Ti2V2CN (C2/m) was studied in GGA-PBEsol, where its average volume per atom equals 11.4 Å³/atom. AlB3N2As2 (P3m1) was studied in rev-vdW-DF2, where its average volume per atom equals 12.7 Å³/atom. Pb2RuZrO6 (I4/m) was studied in SevenNet-0 (machine-learned potential), where its average volume per atom equals 13.6 Å³/atom. Within r²SCAN, TaNbN2 (Pm) is found to have an average volume per atom of 11.5 Å³/atom. Within PET-OMAD-S (machine-learned potential), GeSb2Se4 (I-4m2) is found to have an average volume per atom of 25.3 Å³/atom. MnFeGe4 (I422) ((100)-plane biaxial strain: +1%) was studied in GGA-PBEsol, where its average volume per atom equals 14.2 Å³/atom. Within GGA-PBEsol, infinite-layer CaCoO2 (P4/mmm) ([100] axis strained uniaxially by -2%) is found to have an average volume per atom of 11.2 Å³/atom. Within SevenNet-l3i5 (machine-learned potential), ZrW2TaSi4 (Pm) is found to have an average volume per atom of 15.3 Å³/atom. CsPbBr3 (Amm2) was studied in LDA, where its average volume per atom equals 37.2 Å³/atom. Experimentally, CsPbBr3 (Pnma) has a volume of 39.83 Å³/atom (diffraction). Within MACE-MPA-0 (machine-learned potential), Sn4S5Se3 (R3m) is found to have an average volume per atom of 25.4 Å³/atom. Within r²SCAN, Ga3Al3N4As2 (Pmm2) ([010] axis strained uniaxially by -1%) is found to have an average volume per atom of 14.1 Å³/atom. V2O5 (I4/mmm) was studied in SevenNet-0 (machine-learned potential), where its average volume per atom equals 16.0 Å³/atom. As measured, V2O5 (Pmmn) has a volume of 12.91 Å³/atom (diffraction).